First-principles data

jalpaite CuAg₃S₂ by DFT-HSE06 => computed minimum direct band gap 0.96 eV, computed band gap including spin-orbit coupling 0.95 eV; vs measured: optical gap = 1.05 eV (at room temperature, by diffuse reflectance, on a powder), band gap = 1.05 eV (tetragonal, 298 K, direct, approximate value)
C₂₂H₁₅Cl₂O₆P in P1 by DFT-HSE06 => computed minimum direct band gap 4.63 eV, computed band gap including spin-orbit coupling 4.61 eV
UPbTlCl₆ in P3̄1c by DFT-HSE06 => computed minimum direct band gap 2.79 eV
Rb2CuPuBr6 in C2/m by DFT-HSE06 => computed minimum direct band gap 3.08 eV